DFT results

With r2SCAN+rVV10, we obtain for ordered ZnSb$_{0.5}$As$_{0.5}$ (space group Pca2$_{1}$) a formation energy of -0.12 eV per atom.
Calculations on Hg$_{2}$O$_{8}$Si$_{3}$ (space group P2$_{1}$/c) with DFT-r2SCAN yield a formation energy of -2.17 eV per atom.
With DFT-r2SCAN, we obtain for ZrCuSiAs-type AsLaMnO (space group P4/nmm) a formation energy of -2.20 eV per atom.
With DFT-r2SCAN, we obtain for Cu$_{2}$LaO$_{4}$ (space group Cmmm) a formation energy of -1.81 eV per atom.
Calculations on MgNiO$_{4}$Pd (space group P2/m) with r2SCAN+U yield a formation energy of -1.49 eV per atom.
With DFT-r2SCAN, we obtain for AgO$_{6}$TaTe (space group Imma) a formation energy of -1.67 eV per atom.
With DFT-r2SCAN, we obtain for zinc-blende manganese(II) selenide (space group F$\bar{4}$3m) a formation energy of -0.94 eV per atom. As measured, MnSe (Fm-3m) has a formation enthalpy of -156.5 kJ/mol (powder, 298 K, Knudsen effusion at 1414-1628 K).
Calculations on ZnO (space group P42/mnm) with DFT-r2SCAN yield a formation energy of -1.60 eV per atom. When ZnO (zincite, P63mc) is measured, the formation enthalpy is -348 kJ/mol, or -1.803 eV/atom (298 K).
Calculations on RbAgH3 (space group I4/mmm) with r2SCAN+rVV10 yield a formation energy of -0.03 eV per atom.
Calculations on KMgSbTe (space group P4/nmm) with DFT-r2SCAN yield a formation energy of -0.61 eV per atom.
Calculations on Cs3InSb2 (space group C2/m) with DFT-r2SCAN yield a formation energy of -0.58 eV per atom.
Calculations on As$_{2}$CTa$_{2}$ (space group R$\bar{3}$m) with rev-vdW-DF2 yield a formation energy of -0.37 eV per atom.
With DFT-HSE06, we obtain for silicon phosphide (space group C2/m) a formation energy of -0.14 eV per atom. When SiP (Cmc21) is measured, the formation enthalpy is -0.321 eV/atom (298 K, relative to white phosphorus).
With DFT-HSE06, we obtain for BaWNF5 (space group Pmn21) a formation energy of -2.77 eV per atom.
Calculations on Tl2PdAs4Se8 (space group P-1) with r2SCAN+rVV10 yield a formation energy of -0.23 eV per atom.
With DFT-PBEsol, we obtain for GaLa$_{3}$O$_{6}$ (space group R$\bar{3}$) a formation energy of -3.01 eV per atom.
Calculations on O$_{4}$S$_{5}$ScTh$_{4}$ (space group I4/mmm) with r2SCAN+rVV10 yield a formation energy of -3.19 eV per atom.
With DFT-r2SCAN, we obtain for AuCu3-type LaPb$_{3}$ a formation energy of -0.55 eV per atom. Experimentally, LaPb3 (Pm-3m) has a formation enthalpy of -229.3 kJ/mol (300 K, direct isoperibol calorimetry).
With DFT-r2SCAN, we obtain for VZn2Al (space group P4/mmm) a formation energy of -0.20 eV per atom.
Calculations on ordered Sn$_{0.5}$Si$_{0.5}$As (space group P3m1) with r2SCAN+rVV10 yield a formation energy of 0.01 eV per atom.
Calculations on KNaS$_{2}$Sb$_{2}$Se$_{2}$ (space group P1) with r2SCAN+rVV10 yield a formation energy of -0.78 eV per atom.
With DFT-r2SCAN, we obtain for K$_{4}$MgP$_{14}$ (space group P1) a formation energy of -0.43 eV per atom.
With DFT-r2SCAN, we obtain for Mo$_{2}$S$_{4}$Te$_{6}$W$_{3}$ (space group P1) a formation energy of -0.47 eV per atom.
Calculations on pyrite-type gold diantimonide with r2SCAN+rVV10 yield a formation energy of -0.06 eV per atom. When it is measured, the formation enthalpy is -19.46 kJ/mol (298 K).
Calculations on CH2B3N3 (space group Pmm2) with r2SCAN+rVV10 yield a formation energy of -1.00 eV per atom.
Calculations on LaFeGe2O7 (space group P21/c) with r2SCAN+U yield a formation energy of -2.36 eV per atom.
Calculations on zinc-blende gallium(III) phosphide with DFT-r2SCAN yield a formation energy of -0.53 eV per atom. When it is measured, the formation enthalpy is -102.5 kJ/mol (cubic, 298 K).
Calculations on SrBi2Ta2O9 (space group I4/mmm) with DFT-HSE06 yield a formation energy of -2.39 eV per atom.
Calculations on K4NaBa (space group P4mm) with revTPSS yield a formation energy of 0.03 eV per atom.
With DFT-r2SCAN, we obtain for InO$_{6}$Sc$_{3}$ (space group R$\bar{3}$) a formation energy of -3.30 eV per atom.
Calculations on Al$_{2}$La$_{8}$O$_{51}$W$_{14}$ (space group P$\bar{3}$) with DFT-r2SCAN yield a formation energy of -2.74 eV per atom.
Calculations on B$_{2}$Mg$_{6}$N (space group P$\bar{6}$m2) with DFT-PBEsol yield a formation energy of -0.23 eV per atom.